Computed values

Q: What does vdW-DF2 give for GaMg3La4 [R-3m, #166] (pressurized to 2 GPa)?
A: The cell volume per atom is 30.1 A^3/atom.

Q: What does PBEsol give for TaIrO4 [I41md, #109]?
A: The cell volume per atom is 11.2 A^3/atom.

Q: What does PBEsol give for Cd3BeSe2Te2 [Cmm2, #35]?
A: The cell volume per atom is 27.7 A^3/atom.

Task: estimate the r²SCAN result for Y3AlSe2 [C2/m].
Answer: cell volume per atom 25.1 A^3/atom

Task: estimate the LDA result for InAsO4 [Cmmm, #65].
Answer: cell volume per atom 11.0 A^3/atom

Q: What does r²SCAN give for SmSb2O4Br [P4/mmm, #123]?
A: The cell volume per atom is 16.7 A^3/atom.

Q: What does PET-OMAD-S (machine-learned potential) give for CdS [Cmc21, #36]?
A: The cell volume per atom is 24.8 A^3/atom.
Measurements on CdS (F-43m) find a volume of 24.81 Å³/atom (diffraction).

Q: What does HSE06 give for TiS [P63/mmc] (-2.4% uniaxial strain along [1-100])?
A: The cell volume per atom is 14.3 A^3/atom.
Measurements on unstrained TiS (P63/mmc) find a volume of 15.18 Å³/atom (diffraction).